Computed values

MS0 run on LuAuSi (P-6m2) finished: atomic volume = 18.4 Å^3/atom; vs experimental value: volume = 18.79 Å³/atom (diffraction)
DFT (PBEsol) run on Si₂CP₄ (Aea2, No. 41) finished: atomic volume = 19.7 Å^3/atom
MS0 run on TaPt₂Al₂Ge (I4/mmm, No. 139) finished: density of electronic states g(E) within roughly 0.4 eV on either side of the Fermi level = 0.415 states/eV per atom
DFT (r2SCAN) run on MgV₂O₅ (Cmcm, No. 63), under uniaxial strain of +2.4% in the [001] direction, other dimensions fixed finished: maximum local spin moment = 1.028 Bohr magnetons, strain energy = 3.386 meV/atom, uniaxial stress (tension positive) = 3.943 GPa
DFT (r2SCAN) run on Co₂Ir₆Ni (Fmmm, No. 69) finished: density of electronic states g(E) within roughly 0.2 eV on either side of the Fermi level = 1.086 states/eV per atom, spin polarisation of the electronic states near the Fermi level = -3.15 %, maximum local spin moment = 1.844 Bohr magnetons
DFT (r2SCAN) run on MnMoP2 (P63/mmc) (remark: doubtful; without LO-TO splitting) finished: highest-frequency Γ mode without LO–TO splitting = 381 cm⁻¹
hybrid DFT (HSE06) run on ZrSeTe (I2₁2₁2₁, No. 24) finished: longest Se bond length in the first coordination shell = 2.529 Å
PBEsol+DMFT run on VW₃S₃Se₅ (P3m1, No. 156) finished: maximum dynamically screened moment of a d shell in the paramagnetic state = 0.542 Bohr magnetons, largest instantaneous d-shell magnetic moment = 1.839 Bohr magnetons, quasiparticle mass enhancement = 1.438
DFT (r2SCAN) run on AgCNTe (Pnnm, No. 58) finished: CBM effective mass = 0.51 m0
HSE06+D3 run on C12H12Br2Cl2CuN2 (P-1), +3% biaxial strain in the (001) plane finished: a = 6.373 Å, lattice parameter b = 7.598 Å, length of lattice vector c = 9.468 Å, crystallographic density D_x = 2.014 g/cm³, average nearest-neighbour interatomic distance = 1.293 Å, shortest H nearest-neighbour distance = 1.084 Å; vs experimental value: C12H12Br2Cl2CuN2 (P-1): a = 6.095, b = 7.472, c = 9.565 Å (single crystal, 111 K, single-crystal X-ray diffraction, on the paper's own axes)
DFT-LDA run on IrPt (I41/amd), on the lattice of IrCo finished: density of electronic states g(E) within roughly 0.2 eV on either side of the Fermi level = 0.828 states/eV per atom, mean Fermi speed = 5.960 10⁵ m/s
DFT-LDA run on TaTiNbMo3 (P2/m) finished: density of electronic states g(E) within roughly 0.4 eV on either side of the Fermi level = 0.983 states/eV per atom
SevenNet-l3i5 (machine-learned potential) run on MnGeO₃ (manganese metagermanate) (R32, No. 155) (remark: not the ground state) finished: B_0 = 173 GPa
SCAN run on VPd₂Au (P4/mmm, No. 123) (remark: doubtful: it includes the strain energy of another functional's geometry) finished: formation enthalpy = -0.26 eV/atom
DFT (PBEsol) run on Pb3Ge12Si (R3m) finished: density of electronic states g(E) within roughly 0.4 eV on either side of the Fermi level = 0.133 states/eV per atom
DFT-LDA run on In2Ga2PAs3 (Cc), P1 order with 58% unlike pairs (remark: doubtful: it includes the strain energy of another functional's geometry) finished: ΔE relative to the Cmm2 configuration = 4.635 meV/atom
DFT (r2SCAN) run on Sr4Ni3P (Pmm2), on the lattice of Sr4Pt3P finished: B_0 = 28 GPa
PBEsol+SOC run on GdCuF6 (R-3m) finished: maximum local spin moment = 6.770 Bohr magnetons, largest magnitude of the atomic orbital moment μ_L = 0.086 Bohr magnetons
DFT (r2SCAN) run on KAg2BiCl6 (R-3) finished: CBM effective mass = 1.01 m0
PET-OMat-S (machine-learned potential) run on Cu₂Co₃In₃ (P6̄2m, No. 189) finished: formation enthalpy = 0.27 eV/atom
PET-OMat-S (machine-learned potential) run on rock-salt yttrium monotelluride finished: atomic volume = 29.3 Å^3/atom; vs experimental value: volume = 28.30 Å³/atom (diffraction)
DFT (r2SCAN) run on CaAuGe2 (Cmcm) finished: calculated E_gap = 0.00 eV
DFT (r2SCAN) run on Mg2In2O5 (P63/mmc) finished: median of the optical transition energies = 8.667 eV
mTASK run on CS2 (P42/mnm) (remark: doubtful) finished: hole effective mass (harmonic mean over directions) = 1.478 m0